{"formula": "monoclinic HfS₂Se₂Sn", "sg": "Pm", "xc": "hybrid DFT (HSE06)", "calculated band gap [eV]": 0.25}
{"formula": "Pt", "case": "(111) thin film, about 9 Å thick, with Ir for the outermost Pt", "xc": "DFT-PBE", "calculated band gap [eV]": 0.00}
{"formula": "(010)-oriented monoclinic GeHfO₇Sc₂ surface", "sg": "Cm", "case": "4.4 Å film", "xc": "r²SCAN+rVV10", "calculated band gap [eV]": 3.82}
{"formula": "Li3NbTe4", "sg": "P-43m", "xc": "DFT-PBEsol", "calculated band gap [eV]": 1.43}
{"formula": "tetragonal CuSe₂Tl", "sg": "I-42d", "xc": "WC", "calculated band gap [eV]": 0.00}
{"formula": "low quartz (O₂Si)", "xc": "PBE+D3(BJ)", "calculated band gap [eV]": 5.92, "expt.": "band gap = 8.9 eV (α-quartz)"}
{"formula": "(100)-oriented tetragonal AgCuIn₄ surface", "sg": "I422", "case": "13.5 Å film", "xc": "DFT-PBEsol", "calculated band gap [eV]": 0.00}
{"formula": "(010)-oriented orthorhombic ordered TiSn₀.₅Ge₀.₅O₄ surface", "sg": "Immm", "case": "9.8 Å film", "xc": "DFT-PBE", "calculated band gap [eV]": 0.90}
{"formula": "rutile MgF2", "sg": "P42/mnm", "case": "(001) surface, 10.8 Å film", "xc": "PBE0@PBE", "calculated band gap [eV]": 8.95, "expt.": "bulk MgF2 (P42/mnm): band gap = 12.4 eV (reflectance)"}
{"formula": "triclinic Al₄Mg", "sg": "P-1", "xc": "DFT (LDA)", "calculated band gap [eV]": 0.00}
{"formula": "orthorhombic GeO₈TiZr₂", "sg": "Pmmm", "xc": "DFT-PBE", "calculated band gap [eV]": 1.46}
{"formula": "Rb2Pd3Se4", "sg": "Fddd", "xc": "DFT (r2SCAN)", "calculated band gap [eV]": 1.09}